formula, symmetry, case, expt., method, remark, calculated width of the largest electronic gap close to EF [eV], calculated E_LUMO − E_HOMO [eV]
CaMg5Te6, Cm, "Ga substituting for Mg (site 5 of 5), 10% Ga", -, HSEsol, -, 1.566, 0.000
Hf3Ti3N4O6, Cm, "neutral Ti-on-Hf antisite (site 2 of 3), 48-atom cell", -, r2SCANh, -, 3.023, 3.023
ordered Sn0.25Si0.75C, "P-43m, no. 215", -, -, HSE06+D3(BJ), -, 2.545, 2.545
ReNbS4, -, "tantalum at the niobium position (Ta_Nb) in a sheet, 25% Ta", -, PBEsol, -, 1.399, 1.399
Hf2N2S, "P-3m1, no. 164", "carbon at the nitrogen position (C_N), 25% C", -, PW91, "doubtful: the moment doesn't fit the electron count, so bands are partly filled on this k-mesh", 0.455, 0.000
ordered Ge0.3Si0.7, "Cm, no. 8", "antimony at the germanium position (Sb_Ge) (site 1 of 3), 1 in 9", "Ge0.3Si0.7 (alloy, amorphous): optical gap 1.5 eV (film, hydrogenated (a-Si1-xGex:H))", LDA, "doubtful: the k-points may have missed a band edge, or a crossing of bands", 0.568, 0.000
CuAu-ordered InGaP2, P-4m2, "Si substituting for In, 1 in 8", "undoped InGaP2 (alloy, F-43m): band gap 1.9 eV (295 K)", PBE, -, 1.008, 0.000
Tl3SbS3, "R3m, no. 160", -, band gap 1.8 eV, PBEsol, -, 1.165, 1.165
Al2BAs3, "P3m1, no. 156", -, -, revPBE, -, 0.436, 0.436
AlGa4InP6, "P3m1, no. 156", -, -, r2SCAN, -, 1.397, 1.397
WMoS3Se, P3m1, "neutral S-on-Se antisite, 24-atom cell", -, r2SCAN+D3(BJ), -, 1.008, 1.008
In5AlP4As2, P3m1, -, -, PBEsol, -, 0.429, 0.429